| formula | space group | case | theory | remark | result | measured |
|---|---|---|---|---|---|---|
| h-BN | P63/mmc | +1.5% biaxial strain in the (0001) plane | DFT-LDA | - | calculated Eg^dir 3.308 eV | BN (hexagonal (layered), P63/mmc): smallest direct gap 6.42 eV (film, 300 K, photocurrent excitation spectroscopy) |
| Pb2NbSnO6 | I4mm | - | SevenNet-0 (machine-learned potential) | doubtful: it relaxed to a cell whose proportions differ from the given one's by over 8% | average volume per atom 16.4 Å3/atom | - |
| Mo3ReS8 | P-6m2 | - | PBE+D3(BJ) | - | heat of formation -0.86 eV/atom | - |
| Cs3CuO | P63/mmc | -0.5% uniaxial strain along [1-100] | GGA-PBEsol | - | strain energy 0.025 meV atom⁻¹ | - |
| ordered Si0.25Ge0.75O2 | C2 | - | r²SCAN | - | shortest O–neighbor distance in the first coordination shell 1.622 Å; first-shell O bond distance (max.) 1.750 Å | - |
| Co5Ag6Au | P3m1 | - | PET-OMat-S (machine-learned potential) | - | bulk elastic modulus 118 GPa | - |
| ordered W0.5Mo0.5S1.5Se0.5 | P3m1 | +2% biaxial strain in the (0001) plane, other dimensions held | HSE06@PBE | - | calculated Eg^dir 1.367 eV | - |
| Ce2SnS5 | Pbam | - | GGA-PBE | - | highest spin moment of any atom 0.690 μ_B | ordered moment 1.15 μB (for Ce, in the basal plane, 1.8 K, SQUID magnetometry) |
| LiBaLaTeO6 | F-43m | - | PBE+D3(BJ) | - | calculated Eg^dir 3.213 eV | - |
| TaMo3Se5Te3 | Pm | - | PBE+D3(BJ) | - | average volume per atom 21.7 Å3/atom | - |
| Si2GeO6 | C2 | - | HSE | - | calculated band-gap energy 6.71 eV | - |
| Ru7Co | Amm2 | +1% uniaxial strain along [001] | PET-OMat-S (machine-learned potential) | - | average volume per atom 13.5 Å3/atom | - |
| Ti5SiN8 | F-43m | -1% biaxial strain in the (001) plane | PET-MAD-S 1.6 (machine-learned potential) | - | strain energy 2.796 meV atom⁻¹; half-trace of the in-plane stress tensor (compression negative) -4.302 GPa | - |
| GaScAl2O6 | R3 | -0.75% biaxial strain in the (0001) plane | AM05 | - | CBM effective mass 0.47 m_0 | - |
| ScBi2FeO6 | R3 | -2.4% biaxial strain in the (0001) plane | GGA-PBEsol | - | lattice strain Δd/d0 of the (0001) planes 2.377 % | - |
| scotlandite (PbSO3) | - | +2% uniaxial strain along [001] | GGA-PBEsol | - | cell length a 4.469 Å; b-axis lattice constant 5.303 Å; lattice constant c 6.429 Å; ρ 6.533 g/cm^3; avg. NN distance rNN 1.748 Å; shortest S–neighbor distance in the first coordination shell 1.539 Å | PbSO3 (P21/m): a = 4.505, b = 5.333, c = 6.405 Å (X-ray diffraction, on the paper's own axes); unstrained PbSO3 (scotlandite, monoclinic, P21/m): density 6.4 g/cm³ (calculated from X-ray cell) |